Crystal  Space group  Case  experiment  Theory  Remark  Result
AsBiSe₃  R3m  -  -  rVV10  doubtful: the gap is so narrow that the bands may be inverted  directionally averaged hole effective mass (harmonic mean) 0.267 m0
Co₄PtTi  F4̄3m  -  -  DFT-PBEsol  -  B0 229 GPa
Ge2SnS2Te  P-3m1  -  -  DFT-PBEsol  -  heat of formation -0.25 eV per atom
Cd4SSe2Te  P4/mmm  at 1.5 GPa  -  LAK  -  density of states N(E) averaged over approximately EF ± 0.2 eV 0.069 states/eV per atom
NiAs-type titanium(II) telluride  -  -  volume 20.34 Å³/atom (diffraction)  DFT-PBEsol  -  mean atomic volume 20.4 Å³ per atom
wurtzite-stannite Cu₂MgS₄Si  -  +1.5% biaxial strain in the (100) plane, other dimensions held  unstrained Cu2MgS4Si (orthorhombic, Pmn21): band gap 3.2 eV  DFT-HSE06  -  computed bandgap energy 2.96 eV
Bi₄S₂Se  R3̄m  -  -  r2SCAN+rVV10  -  heat of formation -0.31 eV per atom
cubic titanium(IV) oxide  Fm3̄m  -  TiO2 (P42/mnm): volume 10.41 Å³/atom (diffraction)  MACE-MPA-0 (machine-learned potential)  -  mean atomic volume 9.4 Å³ per atom
LaNbO₆Zr  P3̄1c  -  -  DD-PBE0  -  computed direct gap Eg,dir 6.061 eV
Cu₂Pd₄SiY  R3̄m  -  -  DFT-r2SCAN  -  heat of formation -0.53 eV per atom
O₄TiV  I4̄m2  -  -  RPA@r2SCAN  -  heat of formation -2.77 eV per atom
AuRhSb₂Ta₁₂  Pmm2  +1.6% biaxial strain in the (001) plane, other dimensions held  -  DFT-r2SCAN  -  density of states N(E) averaged over approximately EF ± 0.4 eV 0.781 states/eV per atom; total energy per atom referenced to zero strain 14.03 meV per atom; average of the two in-plane principal stresses (tension taken as positive) 7.551 GPa